Zn₂Si₅O₁₂ (P1, #1) was studied in r²SCAN, where its atomic volume equals 13.4 Å^3/atom. LiCaP (P4/nmm) was studied in r2SCAN+rVV10, where its atomic volume equals 19.0 Å^3/atom. CaZn(SCN)4 (P1) was studied in r²SCAN, where its atomic volume equals 23.3 Å^3/atom. Within r2SCAN+rVV10, LiAs₃O₄Cl₂ (P1, #1) is found to have an atomic volume of 16.0 Å^3/atom. the Ba-Hg compound Ba₂Hg₁₇ (R3̄m, #166) (without spin polarization) was studied in r²SCAN, where its atomic volume equals 28.0 Å^3/atom. Within r²SCAN, the calcium samarium aluminum oxide CaSmAlO₄ (I4mm, #107) is found to have an atomic volume of 11.5 Å^3/atom. Within r²SCAN, the Ba-Ca-Ir compound Ba₂CaIr₄ (Immm, #71) is found to have an atomic volume of 27.3 Å^3/atom. Li2MgI4 (Pmn21) was studied in r2SCAN+rVV10, where its atomic volume equals 35.6 Å^3/atom. the copper platinum telluride CuPtTe₃ (R3m, #160) was studied in GGA-PBE, where its atomic volume equals 25.7 Å^3/atom. Li₂BC (P6̄m2, #187) was studied in r2SCAN+rVV10, where its atomic volume equals 10.0 Å^3/atom. scandium orthoniobate (I4₁md, #109) was studied in GGA-PBEsol, where its atomic volume equals 11.8 Å^3/atom. the magnesium niobium oxide MgNb₂O₄ (Pnnm, #58) was studied in r²SCAN, where its atomic volume equals 11.2 Å^3/atom. LiMg4Au5Ge5 (I-4) was studied in r²SCAN, where its atomic volume equals 19.5 Å^3/atom. Within r²SCAN, the Li-Mg-Ir-Al compound LiMgIrAl (F4̄3m, #216) is found to have an atomic volume of 14.3 Å^3/atom. Within r2SCAN+rVV10, InPb₃Se₃Cl (R3m, #160) is found to have an atomic volume of 29.7 Å^3/atom. caesium germanium chloride (R3m, #160) was studied in r²SCAN, where its atomic volume equals 60.3 Å^3/atom. Within r²SCAN, GaAl (P4/mmm) is found to have an atomic volume of 16.5 Å^3/atom. Within r²SCAN, the cesium osmium boride CsOs₂B₂ (I4/mmm, #139) is found to have an atomic volume of 20.9 Å^3/atom. Within r²SCAN, the scandium hafnium phosphide ScHf₂P (Pnma, #62) is found to have an atomic volume of 19.6 Å^3/atom. indium monoiodide (Cmcm, #63) was studied in r2SCANh, where its atomic volume equals 38.3 Å^3/atom. When InI (Cmcm) is measured, the volume is 37.35 Å³/atom (diffraction). the Mg-Tl compound Mg₂Tl (Pnma, #62) was studied in r²SCAN, where its atomic volume equals 22.9 Å^3/atom. Within r2SCAN+rVV10, elpasolite Cs2LiYCl6 (Fm-3m) is found to have an atomic volume of 28.0 Å^3/atom. Measurements on it find a volume of 28.82 Å³/atom (diffraction). Within r²SCAN, Li3Sc(BO3)2 (P21/c) is found to have an atomic volume of 9.6 Å^3/atom. Experiment gives it a volume of 9.69 Å³/atom (293 K, diffraction). CaSbS2Br (Pnma) was studied in r²SCAN, where its atomic volume equals 25.9 Å^3/atom.